corundum-type V2O3 in R-3c, (10-11) surface, 4.0 Å film | BEEF-vdW | net magnetic moment: 0.4 μB/atom
FePt4Ni3(100) surface in I4/mmm, film thickness 9.5 Å | r2SCAN | net magnetic moment: 1.0 μB/atom
AgCrTe2 in R-3m | WC | net magnetic moment: 0.8 μB/atom
TbRh2Ge2 in I4/mmm | LDA+U | net magnetic moment: 1.2 μB/atom; vs experiment: saturation moment per atom 1.76 μB (in a saturating field, 1.5 K, extraction magnetometry)
Mn2Ge(10-10) surface in P63/mmc, film thickness 7.1 Å | HISS | net magnetic moment: 2.6 μB/atom
Np4SO3 in Pm-3m | HSE06 | net magnetic moment: 2.1 μB/atom
CoPt2Ni(11-20) surface in R-3m, film thickness 8.0 Å | HISS | net magnetic moment: 1.0 μB/atom
FeB(001) surface in Pnma, film thickness 4.0 Å | PBEsol | net magnetic moment: 1.0 μB/atom
FeCo4 in R-3m | r2SCAN | net magnetic moment: 2.0 μB/atom; vs experiment: Fe0.2Co0.8 (alloy): saturation moment per atom 1.95 μB
TiMnS4 in P2/m | PBEsol+SOC | net magnetic moment: 0.5 μB/atom
Ru2Co5 in R-3m | r2SCAN | net magnetic moment: 1.4 μB/atom
NiAgCu2(11-20) surface in R-3m, film thickness 3.9 Å | PBEsol | net magnetic moment: 0.1 μB/atom
DyVO4 in I41/amd | r2SCAN+SOC | net magnetic moment: 0.8 μB/atom
LaFeO3 in R-3c, (11-20) surface, 8.2 Å film | r2SCAN | net magnetic moment: 0.8 μB/atom
wolframite NiWO4(110) surface, film thickness 10.6 Å | r2SCAN (remark: not the ground state) | net magnetic moment: 0.3 μB/atom
Zr2VC(11-20) surface in P63/mmc, film thickness 4.8 Å | r2SCAN+D3(BJ)-ATM (remark: doubtful) | net magnetic moment: 0.1 μB/atom
Fe3B4(010) surface in Immm, film thickness 5.9 Å | r2SCAN | net magnetic moment: 0.7 μB/atom
RhPt, slab model of the (10-11) surface, around 9 Å thick, {533} surface in the parent cubic setting, substitutional Co on the outermost Pt sites | r2SCAN | net magnetic moment: 0.7 μB/atom
BaSr2Fe2O6(101) surface in I4/mmm, film thickness 11.3 Å | PBEsol (remark: not the ground state) | net magnetic moment: 0.8 μB/atom
Co3Si(110) surface in Cmcm, film thickness 14.2 Å | BLYP | net magnetic moment: 0.8 μB/atom
ErCoC in P42/mmc | HSE06 | net magnetic moment: 1.5 μB/atom
BaMnIrAs2 in I-4m2 | PBEsol (remark: not the ground state) | net magnetic moment: 0.5 μB/atom
Fe7Ir in I4/mmm, (100) surface, 4.0 Å film | PBEsol+SOC | net magnetic moment: 2.5 μB/atom
Co4Ni5Pt in Amm2 | HSE06 | net magnetic moment: 1.2 μB/atom